Computed values

1. lithium hafnium iridium germanide (LiHfIrGe) in F-43m: HSE06 hybrid DFT calculated E_g^dir 2.430 eV, hole conductivity effective mass (directional harmonic mean) 0.579 m_0, G_Hill 84.79 GPa, VRH Young's modulus 218.0 GPa, stiffness matrix element C11 237.7 GPa, stiffness matrix element C12 134.9 GPa
2. Cs2ZnClI3 in Immm, on the lattice of Cs2CdClI3: r2SCAN meta-GGA calculated E_g^dir 2.429 eV
3. BiTlF6 in Fm-3m, -2.4% uniaxial strain along [001]: HSE06 hybrid DFT calculated E_g^dir 4.361 eV, hole conductivity effective mass (directional harmonic mean) 0.653 m_0, strain energy 8.142 meV/atom, uniaxial tensile stress (negative in compression) -4.886 GPa
4. ordered CuIn0.5Al0.5SSe in P1, at 3 GPa: HSE06 hybrid DFT calculated E_g^dir 1.929 eV, hole conductivity effective mass (directional harmonic mean) 0.481 m_0
5. CuBS2 in I-42d, -0.8% biaxial strain in the (100) plane: vdW-DF-cx calculated E_g^dir 1.679 eV; vs expt.: unstrained CuBS2 (I-42d): band gap 3.61 eV (powder, UV-Vis diffuse reflectance)
6. tin zinc oxide (SnZnO2) in P2_1/m, at 10 GPa: r2SCAN+D3(BJ) (remark: doubtful) calculated E_g^dir 1.115 eV
7. Pb7SnS6Se2 in C2/m, -1.5% biaxial strain in the (100) plane: CAM-B3LYP calculated E_g^dir 2.916 eV
8. Ag2CdGeS2Se2 in Fmm2: HISS+SOC calculated E_g^dir 1.538 eV